{"formula": "GaSb (gallium antimonide)", "xc": "PET-OMat-S (machine-learned potential)", "longitudinal acoustic velocity (polycrystalline average) [km s⁻¹]": 4.023, "polycrystalline transverse sound velocity [km s⁻¹]": 2.382, "θD from elastic constants [K]": 252.8, "experimental value": "longitudinal speed of sound = 4.26 km/s (298 K), transverse speed of sound = 2.52 km/s, Debye temperature = 265 K (bulk value)"}
{"formula": "ordered Cs0.75Rb0.25H", "sg": "Pm-3m, no. 221", "xc": "GGA-PBEsol", "longitudinal acoustic velocity (polycrystalline average) [km s⁻¹]": 2.473, "polycrystalline transverse sound velocity [km s⁻¹]": 1.504, "θD from elastic constants [K]": 159.8}
{"formula": "B6AsP2Sb3", "sg": "P31m, no. 157", "xc": "SevenNet-l3i5 (machine-learned potential)", "longitudinal acoustic velocity (polycrystalline average) [km s⁻¹]": 6.754, "polycrystalline transverse sound velocity [km s⁻¹]": 3.779, "θD from elastic constants [K]": 508.7}
{"formula": "B3 silver(I) bromide", "xc": "r2SCAN+D4", "longitudinal acoustic velocity (polycrystalline average) [km s⁻¹]": 2.638, "polycrystalline transverse sound velocity [km s⁻¹]": 0.562, "θD from elastic constants [K]": 61.61, "experimental value": "AgBr (Fm-3m): longitudinal speed of sound = 3.06 km/s (low temperature, LA phonon velocity near zone centre), Debye temperature = 144 K (298 K, calorimetric, fitted to room-temperature data)"}
{"formula": "GaAlAsSb", "sg": "Cm", "xc": "GGA-PBE", "longitudinal acoustic velocity (polycrystalline average) [km s⁻¹]": 4.644, "polycrystalline transverse sound velocity [km s⁻¹]": 2.690, "θD from elastic constants [K]": 297.3}
{"formula": "Zn3Cd2MgO6", "sg": "R3, no. 146", "xc": "GGA-PBEsol", "longitudinal acoustic velocity (polycrystalline average) [km s⁻¹]": 5.283, "polycrystalline transverse sound velocity [km s⁻¹]": 2.305, "θD from elastic constants [K]": 328.7}
{"formula": "BN", "sg": "F-43m", "xc": "GGA-PBEsol", "longitudinal acoustic velocity (polycrystalline average) [km s⁻¹]": 16.04, "polycrystalline transverse sound velocity [km s⁻¹]": 10.52, "θD from elastic constants [K]": 1901, "experimental value": "longitudinal speed of sound = 16420 m/s (zinc blende, average calculated from measured elastic moduli), transverse speed of sound = 10780 m/s (zincblende, orientational average, from measured elastic moduli), Debye temperature = 1730 K (cubic, zinc blende)"}
{"formula": "B2PN", "sg": "Cm", "xc": "SevenNet-0+D3(BJ) (machine-learned potential)", "longitudinal acoustic velocity (polycrystalline average) [km s⁻¹]": 8.808, "polycrystalline transverse sound velocity [km s⁻¹]": 5.004, "θD from elastic constants [K]": 822.8}
{"formula": "zinc-blende GaP", "sg": "F-43m", "xc": "GGA-PBE", "longitudinal acoustic velocity (polycrystalline average) [km s⁻¹]": 6.065, "polycrystalline transverse sound velocity [km s⁻¹]": 3.603, "θD from elastic constants [K]": 431.6, "experimental value": "longitudinal speed of sound = 6.32 km/s (298 K), transverse speed of sound = 3.75 km/s, Debye temperature = 444 K (from the low-temperature elastic constants, on a single crystal)"}
{"formula": "TiN (titanium mononitride)", "xc": "PET-OMAD-S (machine-learned potential)", "longitudinal acoustic velocity (polycrystalline average) [km s⁻¹]": 9.546, "polycrystalline transverse sound velocity [km s⁻¹]": 5.481, "θD from elastic constants [K]": 862.5, "experimental value": "longitudinal speed of sound = 9.4 km/s (Brillouin scattering), transverse speed of sound = 5.72 km/s (Brillouin scattering), Debye temperature = 636 K (B1, calorimetric, computed per mole of metal atoms, not per mole of all atoms, low-temperature specific heat)"}
{"formula": "Ga4In2P3As3", "sg": "Cm, no. 8", "xc": "PET-OMAD-S (machine-learned potential)", "longitudinal acoustic velocity (polycrystalline average) [km s⁻¹]": 4.766, "polycrystalline transverse sound velocity [km s⁻¹]": 2.662, "θD from elastic constants [K]": 309.9}
{"formula": "InSb (indium(III) antimonide)", "xc": "optB88-vdW", "remark": "doubtful: the k-mesh, or the interpolation on it, may be too coarse", "longitudinal acoustic velocity (polycrystalline average) [km s⁻¹]": 3.280, "polycrystalline transverse sound velocity [km s⁻¹]": 1.637, "θD from elastic constants [K]": 164.4, "experimental value": "longitudinal speed of sound = 3.59 km/s (293 K), transverse speed of sound = 1.91 km/s (293 K), Debye temperature = 202 K"}